r2SCAN+rVV10 gives Sr(SCN)2 in C2/c an atomic volume of 18.6 Å³/atom. Experimentally, Sr(SCN)2 (C2/c) has a volume of 19.12 Å³/atom (diffraction).

DFT (r2SCAN) gives BaCoN in #62 an atomic volume of 20.7 Å³/atom.

r2SCAN+rVV10 predicts that Cu2CdSiS4 in Pmn21 has an atomic volume of 18.9 Å³/atom. As measured, it has a volume of 19.24 Å³/atom (diffraction).

DFT (r2SCAN) gives PbCdF6 in #148 an atomic volume of 15.6 Å³/atom.

DFT (r2SCAN) predicts that Si2BP in Pmm2 has an atomic volume of 15.6 Å³/atom.

DFT (r2SCAN) gives beta-gallium oxyhydroxide in #31 an atomic volume of 7.9 Å³/atom. Experiment gives GaO(OH) (Pnma) a volume of 8.19 Å³/atom (diffraction).

DFT (r2SCAN) gives BaCaMgP2 in Cmc21 an atomic volume of 26.5 Å³/atom.

hybrid DFT (HSE06) gives MgNi2O4 in #141 an atomic volume of 9.8 Å³/atom.

r2SCAN+U gives Y2Cu2O5 in #62 an atomic volume of 13.8 Å³/atom. Experimentally, it has a volume of 13.77 Å³/atom (diffraction).

r2SCAN+rVV10 gives MnFe2B4 in Immm (no spin) an atomic volume of 7.5 Å³/atom.

DFT (r2SCAN) predicts that HgGa2Se3 in P21/m has an atomic volume of 32.1 Å³/atom.

r2SCAN+U gives MnSnF4 in #36 an atomic volume of 15.5 Å³/atom.

DFT (r2SCAN) gives Ba3Nb4O12 in Im-3m an atomic volume of 14.0 Å³/atom.

DFT (r2SCAN) predicts that TlPt2S3 in #164 has an atomic volume of 22.3 Å³/atom.

DFT (r2SCAN) predicts that SrPd3Si in #129 has an atomic volume of 18.9 Å³/atom.

DFT (r2SCAN) predicts that Ti2GeN in #194 has an atomic volume of 12.7 Å³/atom.